DFT results

Formula & Symmetry & System & Functional & Remark & Result & experiment \\
\hline
zincblende zinc sulfide & - & +1.5% equibiaxial strain in (110) & PBEsol+D3(BJ) & - & atomic volume 19.4 A^3/atom & unstrained ZnS (F-43m): volume = 19.84 Å³/atom (diffraction) \\
YTaSe2Te2 & P-6m2 & - & vdW-DF & - & calculated band gap 0.00 eV & - \\
RbGaCuAs$_2$ & P$\bar{4}$m2 & - & PET-OMAD-S (machine-learned potential) & - & atomic volume 25.8 A^3/atom & - \\
AlGaMgO4 & R3m & - & PBE & - & ε(0) 14.1 & - \\
Co & Fm-3m & - & LDA & - & magnetic moment 1.52 μ_B/atom & saturation moment per atom = 1.7 μB (fcc, approximate value) \\
BaSnZr2O6 & P4/mmm & - & GLLB-SC & doubtful & hole conductivity effective mass (directional harmonic mean) 1.058 m_e & - \\
RbBSe$_3$ & P2$_1$/c & +0.8% equibiaxial strain in (100) & PBEsol & - & hole conductivity effective mass (directional harmonic mean) 1.081 m_e; ΔE vs. the undeformed cell 0.225 meV per atom; mean in-plane normal stress in the tension-positive convention 0.343 GPa & - \\
ScMnCo & Imma & - & PBE & not the ground state & magnetic moment 0.40 μ_B/atom & - \\
SnGeSi$_5$C$_5$ & Cm & +1% equibiaxial strain in (001) & r2SCAN & - & a-axis lattice constant 16.87 Å; b lattice parameter 3.000 Å; c-axis length 10.17 Å; density 3.178 g/cm³; mean nearest-neighbour distance 1.863 Å; shortest Si–neighbor distance in the first coordination shell 1.751 Å & - \\
HfTiO4 & P-421m & +1% uniaxial strain along [100] & B3LYP & - & calculated lowest direct bandgap 4.204 eV & - \\
hafnium diselenide & - & 2D form & HSEsol & - & calculated band gap 1.27 eV & - \\
Zr2Fe3Ge & P63/mmc & - & LDA & - & atomic volume 13.8 A^3/atom & - \\
AlNbO4 & Pbcn & +2.4% biaxial strain in the (001) plane & r2SCAN & - & min. optical phonon freq. at Γ (imag. as negative) 79.13 cm^-1; mean electronic dielectric constant ε$_∞$ 5.036; n$_∞$ (orientational average) 2.244 & - \\
AlB$_4$N$_4$P & R3m & +0.75% equibiaxial strain in (0001) & MACE-MPA-0 (machine-learned potential) & - & ΔE vs. the undeformed cell 1.327 meV per atom; mean in-plane normal stress in the tension-positive convention 3.574 GPa & - \\
ScAl2BN4 & Cm & - & PBE+D3(BJ) & - & atomic volume 9.1 A^3/atom & - \\
Fe$_2$Co & R32 & - & PBEsol & - & DOS within ~0.2 eV of E$_F$ 1.419 states/eV per atom & - \\
cubic Laves phase LaNi$_2$ & - & -3% equibiaxial strain in (001) & WC & - & DOS within ~0.2 eV of E$_F$ 0.571 states/eV per atom & - \\
SiGeO4 & P21 & +1.5% biaxial strain in the (001) plane & PBE & - & calculated lowest direct bandgap 4.292 eV & - \\
Gd3LaB24 & P4/mmm & - & PBE+U & - & heat of formation -0.45 eV/atom & - \\
VNbO$_4$ & I$\bar{4}$m2 & -2.25% axial strain along [001] at fixed cross-section & PBE & - & magnetic moment 0.31 μ_B/atom & - \\
Al$_2$Cu & P$\bar{3}$m1 & uniaxial strain ε = +1% along [1$\bar{1}$00] & revPBE & - & min. optical phonon freq. at Γ (imag. as negative) 152.8 cm^-1 & - \\
Sr2ZnTeO6 & C2/m & - & PBEsol & - & average electron effective mass 0.38 m_e & - \\
InGaAsSb & Pmm2 & uniaxial strain ε = -1.2% along [100] & PBE & - & atomic volume 29.6 A^3/atom & - \\
24R-silicon carbide & R3m & +0.75% equibiaxial strain in (0001) & PBEsol & - & atomic volume 10.5 A^3/atom & unstrained SiC (24-layer polytype, R3m): volume = 10.37 Å³/atom (diffraction) \\